DFT results

Crystal, Symmetry, System, Theory, Remark, Result, measured
CaInGeH, P3m1, -, HISS, -, calculated smallest valence-to-conduction band gap at the same k-point 1.886 eV; mh* (harmonic average over directions) 0.320 m_e; modulus of rigidity (Hill average) 32.72 GPa; modulus of elasticity (Hill average) 79.61 GPa; C11 124.9 GPa; C12 41.00 GPa, -
Ga5AlAs2Sb4, P3m1, -, r2SCAN50, -, calculated smallest valence-to-conduction band gap at the same k-point 2.484 eV, -
CaMg2Se3, Immm, on the lattice of CaMg2S3, hybrid DFT (HSE06), -, calculated smallest valence-to-conduction band gap at the same k-point 3.738 eV, -
GeSi11, "P3m1, No. 156", -, hybrid DFT (HSE06), -, calculated smallest valence-to-conduction band gap at the same k-point 1.610 eV, -
ZnO2, Pa-3, "+3% biaxial strain in the (001) plane, other dimensions held", hybrid DFT (HSE06), -, calculated smallest valence-to-conduction band gap at the same k-point 4.320 eV; strain energy per atom 17.42 meV atom⁻¹; mean in-plane stress σ∥ (positive = tensile) 8.739 GPa, -
ordered Ge0.5Si0.5O2, "Cmmm, No. 65", -, DFT (PBEsol), -, calculated smallest valence-to-conduction band gap at the same k-point 3.040 eV, -
AgCu3Ba2O4, "C2/m, No. 12", uniaxial [010] strain of -2%, hybrid DFT (HSE06), -, calculated smallest valence-to-conduction band gap at the same k-point 2.926 eV, -
CrMgO4, "Cmcm, No. 63", -, hybrid DFT (HSE06), -, calculated smallest valence-to-conduction band gap at the same k-point 3.846 eV, -
SnCuLa3Se7, "P6_3, No. 173", -, r2SCAN+rVV10, -, calculated smallest valence-to-conduction band gap at the same k-point 1.609 eV, -
ScTlSSe, P-6m2, -, hybrid DFT (HSE06), -, calculated smallest valence-to-conduction band gap at the same k-point 2.379 eV, -
B7N4P3, "I-4m2, No. 119", under 3 GPa pressure, hybrid DFT (HSE06), -, calculated smallest valence-to-conduction band gap at the same k-point 1.639 eV, -
NaLiTe, Pnma, -, hybrid DFT (HSE06), -, calculated smallest valence-to-conduction band gap at the same k-point 3.160 eV, -
HP3-SiS2, -, under biaxial strain of +0.8% in the (001) plane, PBE0-1/3, -, calculated smallest valence-to-conduction band gap at the same k-point 5.710 eV; strain energy per atom 0.143 meV atom⁻¹; mean in-plane stress σ∥ (positive = tensile) 0.230 GPa, -
zincblende MgSe, -, under biaxial strain of -2.4% in the (111) plane, hybrid DFT (HSE06), -, calculated smallest valence-to-conduction band gap at the same k-point 3.657 eV, "unstrained MgSe (zinc blende, F-43m): band gap = 4.05 eV (300 K)"
luzonite Cu3AsS4, -, uniaxial [100] strain of +2%, HSE03, doubtful, calculated smallest valence-to-conduction band gap at the same k-point 0.986 eV, unstrained Cu3AsS4 (I-42m): band gap = 1.2 eV
Mg2SiSe4, "Fd-3m, No. 227", -, r2SCAN+D3(BJ), -, calculated smallest valence-to-conduction band gap at the same k-point 0.634 eV, -
SnGe3Si6, Imm2, -, GFN1-xTB (tight binding), doubtful: the gap is so narrow that the bands may be crossed or inverted, calculated smallest valence-to-conduction band gap at the same k-point 0.133 eV, -
SnZnN2, "R-3m, No. 166", -, DSH, -, calculated smallest valence-to-conduction band gap at the same k-point 1.948 eV, -
GaTlNa2Se6, "Cm, No. 8", -, hybrid DFT (HSE06), -, calculated smallest valence-to-conduction band gap at the same k-point 0.596 eV; mh* (harmonic average over directions) 0.244 m_e, -
Cu2BeSiTe4, "I-4, No. 82", -, r2SCAN50+SOC, -, calculated smallest valence-to-conduction band gap at the same k-point 3.992 eV, -
InCuTe2, "I-42d, No. 122", under biaxial strain of -1.5% in the (110) plane, DFT (r2SCAN), -, calculated smallest valence-to-conduction band gap at the same k-point 0.437 eV, unstrained InCuTe2 (I-42d): band gap = 0.95 eV
RuSbS, "P2_1/c, No. 14", -, WC, -, calculated smallest valence-to-conduction band gap at the same k-point 1.084 eV, -
Cs2RbAs, "Fm-3m, No. 225", -, AM05, -, calculated smallest valence-to-conduction band gap at the same k-point 0.849 eV, -
ordered Mg0.5Zn0.5O, "R3m, No. 160", under 2 GPa pressure, ωB97X, -, calculated smallest valence-to-conduction band gap at the same k-point 8.431 eV, "Mg0.5Zn0.5O (alloy, P63mc): band gap = 4.5 eV (film)"